First-principles data

With HSE, we obtain for W on the Mo site (site 3 of 3) in Nb₆Mo₅Ge (No. 12) (substituted fraction x = 1/10) a substitution energy of 0.28 eV.

As measured, bulk CePd2Si2 (I4/mmm) has a band gap of 0 eV (a metal, no gap). With PBEsol+SOC, we obtain for the (100) surface of CePd2Si2 (I4/mmm) (4.1 Å film) a calculated bandgap of 0.00 eV.

With rVV10, we obtain for the neutral O vacancy in NbOCl₂Br (No. 5) (30-atom host supercell) (remark: doubtful: the result may have an error that comes from the set-up or the analysis) an average outward breathing displacement of the defect's nearest neighbours of 0.340 Å.

Calculations on a neutral Si vacancy (site 2 of 3) in La2Pt3AgSi4 (P-4m2) (40-atom cell, from the pure elements) with HSE (remark: doubtful: it includes the strain energy of another functional's geometry) yield an E_f of 2.09 eV.

Calculations on a neutral Ir-on-Sc antisite in Sc₃Ir₂Ga₃ (No. 157) (24-atom host supercell) with GGA-PBEsol yield an electronic density of states near the Fermi level (within about 0.4 eV) of 0.637 states/eV per atom.

Calculations on the (11-20) surface of Ca2MgO3 (P-3m1) (8.1 Å film) with r²SCAN yield an ionization potential of 3.94 eV.

Calculations on Ag substituting for Cu in ScAuCuGa (F-43m) (1 in 8) with r2SCAN+SOC yield a substitution energy of 0.12 eV.

With r²SCAN, we obtain for Ba on the K site (site 2 of 2) in CsK₂InCl₆ (No. 146) (substituted fraction x = 1/6) a calculated largest energy gap near the Fermi level of 2.755 eV and a calculated E_LUMO − E_HOMO of 0.732 eV.

With BLYP, we obtain for Cu₆AuSn (No. 187) (remark: doubtful: it includes the strain energy of another functional's geometry) a ΔEf of 0.11 eV atom⁻¹.

Calculations on a (0 1 0)-oriented surface of In₃GaPAs₃ (No. 8) (4.2 Å thick) with HSE yield a surface energy σ of 0.45 J m-2.

With vdW-DF-cx, we obtain for TaPd₂Au₆ (No. 12) (remark: doubtful) an electronic density of states near the Fermi level (within about 0.2 eV) of 0.486 states/eV per atom.

Calculations on Zn substituting for Ga in YCu4Ga (Cmmm) (1 in 6) with HSE yield an electronic density of states near the Fermi level (within about 0.4 eV) of 0.385 states/eV per atom.

With TASK, we obtain for the (001) surface of β-OsP4 (P-1) (18.7 Å film) an ionization potential of 5.15 eV.

Calculations on a neutral Cr vacancy in CeCr2CSi2 (P4/mmm) (24-atom cell, from the pure elements) with DFT-LDA (remark: doubtful: it includes the strain energy of another functional's geometry) yield an E_f of 2.68 eV.

Calculations on a (0 1 0)-oriented surface of La₅PAs₄ (No. 71) (6.1 Å thick) with vdW-DF3-opt1 (remark: doubtful: it includes the strain energy of another functional's geometry) yield a surface energy σ of 0.75 J m-2.

Calculations on a (1 0 1)-oriented surface of NiCuIn₄ (No. 123) (10.7 Å thick) with PET-OMat-S (machine-learned potential) yield a surface energy σ of 0.67 J m-2.